Calculated properties

1. PbSn3SSe2Te (#25): DFT (PBEsol) frequency of the highest optical mode at Γ in the computed cell 176.3 cm⁻¹
2. ilmenite nickel(II) titanate (#148), +3% uniaxial strain along [1-100]: PET-OMat-S (machine-learned potential) (remark: not the ground state; without LO-TO splitting) highest-frequency Γ mode without LO–TO splitting 675 cm⁻¹; vs experimental value: unstrained NiTiO3 (R-3): highest zone-centre phonon = 705 cm⁻¹ (powder, Raman spectroscopy)
3. Sn2MoZrS8 (#12): PET-MAD-S 1.6 (machine-learned potential) polycrystalline shear modulus in the Voigt-Reuss-Hill approximation 25.14 GPa, E_Hill 62.09 GPa, ν_H 0.235, isotropic aggregate V_P 4.236 km/s, transverse acoustic velocity v_T in polycrystalline form 2.493 km/s, θ_D from elastic constants 288.0 K
4. MgZnO2 (Pmmn), +1.5% biaxial strain in the (100) plane, other dimensions held: HSE06 hybrid DFT computed energy gap 4.01 eV; vs experimental value: MgZnO2 (alloy, P63mc): band gap = 4.5 eV (film)
5. Fe5Zr (#216), at 5 GPa: r2SCAN meta-GGA N(E) within ~0.2 eV of E_F 0.374 states/eV per atom, spin polarization ratio near the Fermi energy -32.54 %, max. atomic spin moment m_s 3.045 μB
6. SnLaSbO6 (#149): HSE06 hybrid DFT computed energy gap 5.12 eV
7. Mg3CdS4 (P-4m2): HSE06 hybrid DFT cell volume per atom 23.4 Å3/atom
8. Sr3PBr3 (#221): r2SCAN+SOC E_f -2.17 eV per atom
9. Sn4PdCo2 (#166): DFT-LDA cell volume per atom 18.1 Å3/atom
10. RhMo2Nb2Ta (#107), at 16 GPa: r2SCAN meta-GGA lattice constant a 4.462 Å, length of lattice vector c 18.66 Å, crystallographic density D_x 11.83 g/cm³, nearest-neighbor distance averaged over all atoms 2.697 Å, minimum first-shell distance around Nb 2.677 Å, maximum first-shell bond length around niobium 3.163 Å
11. ordered Zn0.25Hg0.75Te (#160): r2SCAN meta-GGA crystallographic density D_x 7.246 g/cm³, nearest-neighbor distance averaged over all atoms 2.770 Å, lattice constant a 4.565 Å, length of lattice vector c 44.85 Å, ⟨d⟩ from the Hg site to its 4 NNs 2.827 Å
12. magnesium hexafluorotitanate (MgTiF6) (#225): SOGGA polycrystalline shear modulus in the Voigt-Reuss-Hill approximation 41.92 GPa, E_Hill 107.7 GPa, c11 204.6 GPa, c12 22.56 GPa, c44 23.46 GPa
13. ordered In0.25Ga0.75As (#25): PET-OMAD-S (machine-learned potential) lowest optical-branch frequency at the BZ center (negative for an imaginary mode) 49.90 cm⁻¹
14. In2SeS (Pmn21): r2SCAN meta-GGA E_f -0.68 eV per atom
15. AlCuNiTi (#216): DFT (PBEsol) cell volume per atom 12.8 Å3/atom
16. Co3BeTa2 (#166): PBEsol+SOC N(E) within ~0.2 eV of E_F 0.962 states/eV per atom